Simulation summary

With GGA-PBEsol, we obtain for YZn2AlGa [P2221] a computed band gap of 0.00 eV.
Calculations on orthorhombic C$_{2}$H$_{6}$Cl$_{5}$SeTa [Cmc2$_{1}$] with r2SCANh yield a computed band gap of 3.25 eV.
Calculations on tetragonal iron ruthenium silicide Fe$_{3}$Ru$_{4}$Si [I4/mmm] with HSE yield a computed band gap of 0.00 eV.
Calculations on HgGaCl4 [P-1] (at 2 GPa) with B3PW91 yield a computed band gap of 4.17 eV.
Calculations on monoclinic Ba3 Ge3 Pb2 Sb1 Sr3 [C2] with HSE yield a computed band gap of 0.00 eV.
Calculations on monoclinic Cl1 F5 K3 Rh1 [Cm] with HSE yield a computed band gap of 4.29 eV.
With GGA-PBEsol, we obtain for tetragonal Sc-Fe-Al compound Sc$_{4}$FeAl$_{3}$ [P4/mmm] (+1.6% biaxial strain in the (001) plane) a computed band gap of 0.00 eV.
Calculations on monoclinic Au-Ag-In compound Au$_{8}$AgIn$_{2}$ [C2/m] with r²SCAN yield a computed band gap of 0.00 eV.
Calculations on trigonal In2 N3 P3 Sb4 [P3m1] (on the lattice of Ga2Sb4N3P3) with LDA yield a computed band gap of 0.00 eV.
Calculations on rhombohedral Cu1 Fe1 O6 P2 [R3] with HSE (remark: doubtful: the cells may be in different spin or electronic states, so their differences needn't come from the stated change) yield a computed band gap of 1.19 eV.
Calculations on orthorhombic zirconium bismuth antimonide ZrBi$_{2}$Sb [Cmc2$_{1}$] with r²SCAN yield a computed band gap of 0.00 eV.
Calculations on Pd7Al [P-1] with MS-B86bl yield a computed band gap of 0.00 eV.
Calculations on monoclinic zirconium cobalt nickel silicide Zr$_{2}$CoNiSi$_{2}$ [C2/m] (+0.75% uniaxial strain along [100]) with r2SCAN+SOC yield a computed band gap of 0.00 eV.
Calculations on cubic Ru-Al compound Ru$_{7}$Al [Fm$\bar{3}$m] with revTPSS yield a computed band gap of 0.00 eV.
Calculations on HfSe2 [P42/nmc] with rev-vdW-DF2 (remark: doubtful: the gap is so narrow that the bands may be crossed or inverted) yield a computed band gap of 0.13 eV. Measurements on HfSe2 (1T octahedral layered, P-3m1) find a band gap of 1.13 eV.
With HSE, we obtain for rhombohedral magnesium tin sulfide MgSn$_{3}$S$_{4}$ [R$\bar{3}$m] (on the lattice of MgPb3S4) a computed band gap of 0.24 eV.